Task: estimate the r²SCAN+D4 result for a sheet of rhombohedral ordered In0.5Ga0.5S (R3m) (N = 4 layers) (remark: doubtful).
Answer: ionisation energy 6.52 eV

Q: What does PBE give for CaPd2P2 (I4/mmm)?
A: The calculated electronic band gap is 0.00 eV.
In the lab, it shows a band gap of 0 eV (ThCr2Si2 type, a metal, no gap).

Task: estimate the r2SCAN result for monoclinic ordered Ga0.4Al0.6P0.8As0.2 (Cm) (remark: doubtful).
Answer: me* 0.34 m0

Q: What does PBEsol give for the (110) surface of cubic LuReNiAl (F-43m) (film thickness 8.9 Å)?
A: The E_vac − EF is 3.25 eV.

Q: What does r2SCAN give for the neutral point defect V_Al (site 2 of 2) in tetragonal Al3Sn (I4/mmm) (32 atoms per supercell) (remark: doubtful)?
A: The density of states N(E) averaged over approximately EF ± 0.4 eV is 0.456 states/eV per atom.

Q: What does revPBE give for the (11-20) surface of hexagonal LaHg2 (P6/mmm) (film thickness 5.0 Å) (remark: doubtful: it includes the strain energy of another functional's geometry)?
A: The surface energy is 0.58 J/m².

Q: What does PBEsol give for monoclinic ordered Sn0.5Si0.25Ge0.25SSe (C2)?
A: The ⟨ε∞⟩ is 6.884 and the orientationally averaged refractive index in the long-wavelength limit is 2.624.

Q: What does PBEsol give for tetragonal ordered LiGaSi0.5Ge0.5 (P-4m2)?
A: The incompressibility is 60 GPa.

Q: What does MACE-MPA-0+D3(BJ) (machine-learned potential) give for ScAlO3 (R3c)?
A: The incompressibility is 183 GPa.
In the lab, ScAlO3 (GdFeO3-type perovskite, Pnma) shows a bulk modulus of 218 GPa (isothermal, from high-pressure compression).

Q: What does PBE+D3(BJ) give for monoclinic ordered Hf0.5Zr0.5SeTe (Cm)?
A: The V/N is 26.4 A^3/atom.

Task: estimate the EAM (force field) result for the (010) surface of orthorhombic ordered W0.5Mo0.5 (Cmmm) (film thickness 8.9 Å).
Answer: surface energy 2.38 J/m²

Task: estimate the HSE06@PBE result for Ga4AlP5 (Imm2).
Answer: calculated electronic band gap 2.30 eV

Q: What does mBJ give for the point defect S_N (next to 3 Mg and 1 Sn) in rhombohedral magnesium tin nitride (R3m) (substitution level 1/14)?
A: The calculated width of the largest electronic gap close to EF is 0.451 eV and the calculated ε(lowest unoccupied) − ε(highest occupied) is 0.000 eV.
Experimentally, undoped MgSnN2 (alloy, Fm-3m) has a band gap of 2.3 eV.

Q: What does PET-OMat-S (machine-learned potential) give for monoclinic yttrium scandate (P21/m)?
A: The V/N is 13.9 A^3/atom.

Q: What does r2SCAN give for monoclinic CoAuSe4 (P21/c)?
A: The density of states N(E) averaged over approximately EF ± 0.4 eV is 0.484 states/eV per atom.

Q: What does MACE-MPA-0 (machine-learned potential) give for the neutral point defect V_Re in tetragonal Ti2ReB2 (P4/mbm) (vs. pure elements, 30 atoms/cell)?
A: The E_f is 3.22 eV.

Q: What does r2SCAN give for a sheet of monoclinic BiSbSeTe2 (Pm) (N = 2 layers)?
A: The me* is 0.14 m0.

Task: estimate the HSE06+D3(BJ) result for orthorhombic Ca2In2O5 (Ima2).
Answer: calculated width of the largest electronic gap close to EF 2.256 eV and calculated ε(lowest unoccupied) − ε(highest occupied) 2.256 eV

Task: estimate the PBE result for HfZr5N6 (C2/m).
Answer: V/N 12.1 A^3/atom

Task: estimate the PBE result for vanadium aluminum carbide MAX phase (P63/mmc).
Answer: V/N 12.0 A^3/atom

Q: What does PBEsol give for Ni substituting for Ti in cubic SrTiO3 (Pm-3m) (1 in 8)?
A: The calculated width of the largest electronic gap close to EF is 0.464 eV and the calculated ε(lowest unoccupied) − ε(highest occupied) is 0.298 eV.
When undoped SrTiO3 (Pm-3m) is measured, the band gap is 3.2 eV (powder, photoelectrochemical photocurrent spectrum).

Task: estimate the PET-MAD-S 1.6 (machine-learned potential) result for monoclinic InAl4GaN6 (Cm).
Answer: V/N 11.3 A^3/atom

Task: estimate the PBEsol result for tetragonal LaRu2Al2B (P4/mmm).
Answer: density of states N(E) averaged over approximately EF ± 0.4 eV 0.410 states/eV per atom

Q: What does SevenNet-l3i5+D3(BJ) (machine-learned potential) give for the neutral point defect V_In in orthorhombic HInO2 (Pmn21) (vs. pure elements, 32 atoms/cell)?
A: The E_f is 9.25 eV.

Q: What does PW91+SOC give for MoPt2-type VPt2?
A: The density of states N(E) averaged over approximately EF ± 0.2 eV is 0.750 states/eV per atom and the average Fermi velocity is 4.162 10⁵ m/s.

Q: What does PBE0@PBE give for diamond (carbon)?
A: The calculated electronic band gap is 5.94 eV.
Experiment gives it a band gap of 5.4 eV (diamond, 298 K).

Task: estimate the LDA result for the (10-10) surface of hexagonal PbCdSSe (P63mc) (film thickness 10.7 Å).
Answer: ionisation energy 5.57 eV

Q: What does r2SCAN give for the neutral point defect V_Zn (site 5 of 7) in trigonal ordered Mg0.125Zn0.875O (P3m1) (vs. pure elements, 48 atoms/cell) (remark: doubtful: it includes the strain energy of another functional's geometry)?
A: The E_f is 6.08 eV.

Task: estimate the PBEsol result for the (010) surface of MgCuAl2 (Cmcm) (13.8 Å film) (remark: doubtful).
Answer: density of states N(E) averaged over approximately EF ± 0.2 eV 0.371 states/eV per atom

Task: estimate the PBE result for Pt8Si3Ge (P4/mmm).
Answer: incompressibility 198 GPa

Task: estimate the PBEsol result for a sheet of Cd2HgCl6.
Answer: CBM depth below vacuum 4.90 eV

Q: What does PBE+D3 give for the neutral point defect H_i in alpha-Ga4GeO8 (vs. pure elements, 26 atoms/cell) (remark: doubtful: it includes the strain energy of another functional's geometry)?
A: The E_f is 1.13 eV.